formula; symmetry; system; method; remark; result; experimental value
K2CaC2O6; R-3m; -3% biaxial strain in the (10-10) plane; DFT-PBEsol; -; "unit cell dimension a 5.415 angstrom; cell length c 17.46 angstrom; calculated density 2.748 g cm⁻³; mean nearest-neighbor separation 1.645 angstrom; minimum first-shell coordination distance d_min of K 2.739 angstrom; maximum first-shell bond length around potassium 3.006 angstrom"; "unstrained K2CaC2O6 (R-3m): a = 5.38, c = 18.12 Å (X-ray diffraction); unstrained K2CaC2O6 (buetschliite, R-3m): density 2.61 g/cm³"
InGaAl₂N₄; P3m1; uniaxial strain ε = +3% along [0001]; DFT (LDA); -; calculated Eg (direct) 0.926 eV; -
CdInS₂Br; C2/m; -; DFT-PBE; -; E_form -0.7 eV atom⁻¹; -
TaW; P2/m; uniaxial strain ε = +0.5% along [100]; DFT (r2SCAN); -; mean atomic volume 17 A^3/atom; -
Ga₄PAsSb₂; P1; uniaxial strain ε = +0.75% along [100]; DFT-PBE; -; "E_strained − E_unstrained 0.370 meV per atom; longitudinal stress in uniaxial tension (+) or compression (−) 0.672 GPa"; -
CaZn₂As₂; P3̄m1; -; PBEsol+D3; -; mean atomic volume 20 A^3/atom; volume 21.03 Å³/atom (diffraction)
dicobalt boride (Co₂B); I4/mcm; +3% equibiaxial strain in (001); LDA (VWN); -; total magnetic moment per atom 0.5 μB per atom; Co2B (I4/mcm): net moment 0.54 μB/atom (at a low temperature, by magnetometry, on a single crystal)
Ru2Ni; P-3m1; -; MACE-MPA-0 (machine-learned potential); -; mean atomic volume 13 A^3/atom; -
Cs2AuMnF6; Fm-3m; -; PBE+U; -; mean atomic volume 18 A^3/atom; -
Al2BN3; P3m1; -; DFT (LDA); -; CBM effective mass 0.68 m_0; -
NbMoS₄; P6̄m2; uniaxial strain ε = +1% along [11̄00]; PBE+D3(BJ); -; density of states within about 0.2 eV of the Fermi energy 0.432 states/eV per atom; -
SnGe₂N₄; R3m; +0.8% equibiaxial strain in (0001); rev-vdW-DF2; -; calculated band-gap energy 0.6 eV; -
MoSSe; P6̄m2; uniaxial strain ε = -2.4% along [11̄00]; PBE+D3(BJ); -; mean atomic volume 18 A^3/atom; -
ordered Ge₀.₂Si₀.₈C; R3m; +3% equibiaxial strain in (0001); DFT-PBE; -; "reciprocal of the direction-averaged inverse hole effective mass 0.532 m_0; E_strained − E_unstrained 31.21 meV per atom; direction-averaged in-plane stress σip (positive for tension) 14.56 GPa"; -
Co₂AgCu; P2/m; +2.25% equibiaxial strain in (001); PET-OMat-S (machine-learned potential); -; "E_strained − E_unstrained 12.20 meV per atom; direction-averaged in-plane stress σip (positive for tension) 6.303 GPa"; -
barium iron tantalate (Ba₂FeTaO₆); P4/mmm; -; DFT-PBEsol; doubtful: the average over energy may be far from the value at the Fermi level itself, and can even change the other way; "density of states within about 0.2 eV of the Fermi energy 0.230 states/eV per atom; DOS spin polarization near EF -56.86 %"; -
antifluorite lithium selenide; -; -; DFT-PBE; -; static dielectric constant κ 8; -
Fe₂CoNi; Cm; -; DFT (r2SCAN); -; total magnetic moment per atom 2.0 μB per atom; -
CrMnV₂O₈; C2/m; +0.5% equibiaxial strain in (001); DFT (LDA); -; total magnetic moment per atom 0.6 μB per atom; -
NiCu3; Cmmm; at 3 GPa; DFT (r2SCAN); -; "maximum first-shell bond length around nickel 2.867 angstrom; (V − V0)/V0 -1.620 %"; -
SnSi2O6; C2; -2.4% biaxial strain in the (100) plane; DFT-PBEsol; doubtful; reciprocal of the direction-averaged inverse hole effective mass 2.708 m_0; -
MnPtNi; P3m1; -; DFT-PBEsol; not the ground state; E_form 0.0 eV atom⁻¹; -
NbVO₅; Pmn2₁; -; DFT (r2SCAN); -; mean atomic volume 13 A^3/atom; -
low quartz (silicon dioxide); -; -; WC; doubtful: it includes the strain energy of another functional's geometry; energy per atom referenced to the P6222 structure -22.77 meV per atom; -